Computed values

## rhombohedral Cr8HfMo7F48 in R-3
r²SCAN+U results
bulk modulus: 29 GPa

## tetragonal BaAc5Te8 in I-4
r²SCAN+rVV10 results
bulk modulus: 50 GPa

## orthorhombic Cu2HgSnTe2S2 in Fmm2
r²SCAN+rVV10 results
bulk modulus: 60 GPa

## orthorhombic ordered Cu3Sn0.5Ge0.5 in Pmm2
r2SCAN results
bulk modulus: 133 GPa

## monoclinic Li2Sn2S3 in C2/m
r²SCAN+rVV10 results
bulk modulus: 32 GPa

## monoclinic ordered PbBr0.5Cl1.5 in C2/m
r²SCAN+rVV10 results
bulk modulus: 10 GPa

## cubic Sc3Al5O12 in Ia-3d
r2SCAN results
bulk modulus: 194 GPa

## hexagonal NaCuTe in P63/mmc
r2SCAN results
bulk modulus: 36 GPa

## cubic Lu2O3
r2SCAN results
bulk modulus: 163 GPa
observed: bulk modulus = 139 GPa (293 K)

## orthorhombic Hf2Ni3Si4 in Cmce
r2SCAN results
bulk modulus: 192 GPa

## orthorhombic Ba3PdAs2 in Pnma
r²SCAN+rVV10 results
bulk modulus: 37 GPa

## ScGe in Cmcm
r2SCAN results
bulk modulus: 97 GPa

## theta-CuAl2 in I4/mcm
r2SCAN results
bulk modulus: 115 GPa
observed: bulk modulus = 117 GPa (powder, equation of state fit)

## tetragonal AgAlSnS4 in I-4
r2SCAN results
bulk modulus: 36 GPa

## Zr4CN in Imma
PBEsol results
bulk modulus: 139 GPa

## trigonal Cu2NiF9 in P321
r2SCAN results
bulk modulus: 34 GPa

## orthorhombic Li2BaAs in Pmmn
r²SCAN+rVV10 results
bulk modulus: 31 GPa

## UPtZn in Pnma
r2SCAN results
bulk modulus: 108 GPa

## Sn3GeO5 in P21
r2SCAN results
bulk modulus: 37 GPa

## cubic Ba2MgUO6 in Fm-3m
r2SCAN results
bulk modulus: 116 GPa

## V5Mn6Ga in Immm
r2SCAN results
bulk modulus: 87 GPa

## rhombohedral CaHfAs2 in R-3m
r2SCAN results
bulk modulus: 79 GPa

## hexagonal Y3GeN2 in P63/mmc
r²SCAN+rVV10 results
bulk modulus: 128 GPa

## tetragonal SrCuF4 in I4/mcm
r²SCAN+U results
bulk modulus: 75 GPa

## orthorhombic CaNi5Si3 in Pnma
PBEsol results
bulk modulus: 161 GPa

## ZnSnSbP in I212121
r²SCAN+rVV10 results
bulk modulus: 60 GPa

## tetragonal Cs2SrF4 in I4/mmm
r2SCAN results
bulk modulus: 34 GPa

## Sm3RuGa3 in Cmcm
r²SCAN+rVV10 results
bulk modulus: 81 GPa

## tetragonal AgHg2InSe4 in I-4
r²SCAN+rVV10 results
bulk modulus: 52 GPa

## cubic Cd6MnO8 in Fm-3m
r2SCAN results
bulk modulus: 140 GPa

## orthorhombic ZnInAsTe in Pmn21
r²SCAN+rVV10 results
bulk modulus: 55 GPa

## tetragonal AlPO4 in I-4
r²SCAN+rVV10 results
bulk modulus: 22 GPa
observed: AlPO4 (berlinite, P3121): bulk modulus = 36 GPa (single crystal, isothermal, K' assumed 4, diamond anvil cell XRD)